Computed values

We ran r²SCAN, averaged at 300 K on orthorhombic Th2PON (Amm2, no. 38) and found that its avg. mh* is 0.56 m_0.

When orthorhombic CdTi2O5 (Cmcm, no. 63) is calculated with r²SCAN+rVV10, the ΔHf is -2.8 eV/atom.

We ran r2SCAN on hexagonal Hf6OsTe2 (P-62m, no. 189) and found that its D_calc is 13.34 g/cm3, its formation energy ΔEcp relative to the most competing phases is 64 meV per atom, its E_coh is 6.14 eV/atom and its density of states at the Fermi energy is 0.50 per eV per atom.

We ran r2SCAN on cubic NaTh3PbAs3 (Pm-3m, no. 221) and found that its net magnetic moment μ is 0.0 μB/atom.

We ran linear response in PBEsol on cubic ReZn6 (Fm-3m, no. 225) and found that its EPC constant λ is 0.18.

We ran phonons alone in PBEsol, at 300 K on YbZn2 (Imma) and found that its 300 K mean free path of conduction electrons is 6.0 nm.

When rhombohedral Cs6TlPb8 (R-3, no. 148) is calculated with r²SCAN+rVV10, from the Fermi surface, the mean free-carrier plasma frequency ωpl is 2.17 eV.

When NiAs-type MnSe (P63/mmc) is calculated with r2SCAN, the ΔHf is -0.9 eV/atom. Measurements on MnSe (Fm-3m) find a formation enthalpy of -154.9 kJ/mol.

We ran HSE06+D3 on GaAlSnSb2 (Pnma) and found that its calculated bandgap is 0.9 eV.

We ran GW (G₀W₀@r²SCAN) on monoclinic BiPO4 (C2, no. 5) (start: r²SCAN) and found that its calculated bandgap is 5.9 eV. In experiments on BiPO4 (P21/c), the band gap is 3.92 eV (powder, diffuse reflectance).

We ran G0W0 with the Wannier-Mott model (from r²SCAN) on rhombohedral Ba2Ag2Te3 (R-3m, no. 166) (remark: with the binding by the Wannier-Mott model) and found that its calculated optical band gap (G0W0-BSE) is 2.28 eV.

We ran r²SCAN, from the optical spectrum on tetragonal NbGeSb (P4/nmm, no. 129) (wavelength: 633, thickness: 10) and found that its ωp,intra is 2.23 eV.

When triclinic MgNbC2O5 (P-1, no. 2) is calculated with r²SCAN+rVV10, the low-frequency dielectric constant is 13.

We ran G0W0 with the Bethe-Salpeter equation (from r²SCAN) on rhombohedral K2Ti(BO3)2 (R-3m, no. 166) and found that its calculated optical band gap (G0W0-BSE) is 3.34 eV, its lowest G₀W₀-BSE excitation energy at Q = 0 is 3.34 eV and its calculated electron–hole binding energy counted in the optical gap E_opt is 1.08 eV.

When KBaPS4 (Pnma) is calculated with r²SCAN+rVV10, the calculated Kane energy at the minimum direct band gap is 0.03 eV.

When α-NaSbS2 is calculated with HSE06, on the structure from r²SCAN, of the electrons alone, at long wavelengths, the HSE06-calculated refractive-index anisotropy Δn is 0.572 and the n_HSE06 is 2.562.

When SrMgCdP2 (P3m1) is calculated with mBJ, the calculated minimum direct gap minus fundamental gap with the modified Becke–Johnson potential is 0.09 eV.

We ran r2SCAN on hexagonal MgGa2 (P63/mmc, no. 194) and found that its rms electron velocity at the Fermi level is 8.71 10⁵ m/s and its ωp,mid/ωp,min is 1.2.

When tetragonal LaSbO2Se (I4mm, no. 107) is calculated with HSE06, the calculated lowest direct bandgap is 2.16 eV.

We ran r2SCAN on monoclinic LiScP2O7 (C2, no. 5) and found that its ΔHf is -2.8 eV/atom.

When tetragonal NaBaOI (P4/nmm, no. 129) is calculated with r²SCAN, of the electrons alone, at long wavelengths, the linear birefringence is 0.008 and the refr. index is 2.048.

We ran r2SCAN on YFeCo (Imma) and found that its ΔHf is -0.1 eV/atom.

We ran r²SCAN with spin-orbit coupling on orthorhombic CuZnTeI (Pmm2, no. 25) and found that its fraction of the CBM spin texture along a single axis (r2SCAN) is 83 % and its valence-band-edge valley splitting calculated with r²SCAN is 0.000 meV.

We ran r²SCAN with independent particles and r²SCAN's gap, where absorption reaches 1 per μm on monoclinic MgCdSn2P4 (Pc, no. 7) and found that its threshold energy hν for an absorption coefficient of 1 per micron is 1.50 eV.

We ran r²SCAN, harmonic on orthorhombic Ba2Pb (Pnma, no. 62) (element: Ba) and found that its r2SCAN rms vibrational amplitude of Ba per Cartesian direction at 298 K is 0.155 Å.

When orthorhombic LaThBeSi3 (C2221, no. 20) is calculated with r²SCAN+rVV10, the ΔHf is -0.7 eV/atom.

We ran PBEsol on LaGeB (I41md) and found that its net magnetic moment μ is 0.0 μB/atom.

When laurionite-type Pb(OH)I is calculated with r²SCAN+rVV10, the hole effective mass in the heaviest direction is 2.56 m_0, the splitting between the top two valence bands at the VBM is 0.29 eV, the minimum CB to CB+1 separation ΔE_min around the CBM is 0.00 eV and the closest approach in energy of the top valence band to the next lower band around the VBM is 0.00 eV.

We ran r2SCAN on LiOCN (R3m) and found that its D_calc is 1.89 g/cm3, its formation energy ΔEcp relative to the most competing phases is 104 meV per atom and its E_coh is 5.28 eV/atom.

When tetragonal BaCdCl4 (I41/a, no. 88) is calculated with r2SCAN, the minimum direct band gap in r2SCAN (starting point of the model) is 4.71 eV.

When damiaoite (PtIn2) is calculated with PBEsol, the line resistivity at 8 nm linewidth and 300 K (square cross-section, spin-orbit effects included) is 17.6 μΩ·cm.

When trigonal CuNBr (P-3m1, no. 164) is calculated with the Bethe-Salpeter equation for an X-ray absorption spectrum (on r²SCAN's bands), the Bethe–Salpeter N 1s photoabsorption cross section at the lowest-energy peak is 10.903 Mb.